{"compound": "SrCaHfAlO6", "space_group": "F-43m", "system": "-3% biaxial strain in the (001) plane", "method": "MACE-MPA-0 (machine-learned potential)", "atomic volume [Å^3/atom]": 11.9}
{"compound": "ordered Ca0.5Sr0.5Hg", "space_group": "Fm-3m", "method": "GGA-PBEsol", "atomic volume [Å^3/atom]": 28.3}
{"compound": "CdHgZn2S4", "space_group": "Cm", "system": "at 1.5 GPa", "method": "GGA-PBE", "atomic volume [Å^3/atom]": 22.7}
{"compound": "NaYbTe2", "space_group": "R-3m", "method": "r²SCAN", "atomic volume [Å^3/atom]": 30.7}
{"compound": "B2 InY", "space_group": "Pm-3m", "method": "optB88-vdW", "atomic volume [Å^3/atom]": 26.6, "measured": "volume 27.65 Å³/atom (diffraction)"}
{"compound": "TaTiC2", "space_group": "R-3m", "system": "-2.4% uniaxial strain along [1-100]", "method": "PET-OMAD-S (machine-learned potential)", "atomic volume [Å^3/atom]": 10.3}
{"compound": "CsTe2Se6", "space_group": "R-3m", "method": "MACE-MPA-0 (machine-learned potential)", "atomic volume [Å^3/atom]": 36.0}
{"compound": "ScSe", "space_group": "P-3m1", "system": "-2% biaxial strain in the (0001) plane", "method": "PBE+D3(BJ)", "atomic volume [Å^3/atom]": 21.2, "measured": "unstrained ScSe (Fm-3m): volume 20.09 Å³/atom (diffraction)"}
{"compound": "Ca2AuAs", "space_group": "Fm-3m", "method": "GGA-PBE", "atomic volume [Å^3/atom]": 24.1}
{"compound": "ordered GaTe0.25Se0.75", "space_group": "P3m1", "system": "-2.4% uniaxial strain along [11-20]", "method": "PBE+D3(BJ)", "atomic volume [Å^3/atom]": 25.6}
{"compound": "δ-NbN", "system": "at 1.5 GPa", "method": "GGA-PBE", "atomic volume [Å^3/atom]": 10.7, "measured": "NbN (Fm-3m) at ambient pressure: volume 10.57 Å³/atom (diffraction)"}
{"compound": "In3P2As", "space_group": "Pmm2", "system": "-1% biaxial strain in the (001) plane", "method": "PET-OMat-S+D3(BJ) (machine-learned potential)", "atomic volume [Å^3/atom]": 26.3}
{"compound": "LaYAl2O6", "space_group": "P4/mmm", "method": "GGA-PBE", "atomic volume [Å^3/atom]": 10.7}
{"compound": "Ir3Co", "space_group": "Cmmm", "system": "+2.25% biaxial strain in the (001) plane", "method": "PET-OMat-S (machine-learned potential)", "atomic volume [Å^3/atom]": 14.2}
{"compound": "Co", "space_group": "Fm-3m", "method": "GGA-PBEsol", "atomic volume [Å^3/atom]": 10.4, "measured": "volume 11.13 Å³/atom (diffraction)"}
{"compound": "marcasite-type RuP2", "system": "+2% uniaxial strain along [100]", "method": "r²SCAN", "atomic volume [Å^3/atom]": 14.7, "measured": "unstrained RuP2 (Pnnm): volume 14.42 Å³/atom (diffraction)"}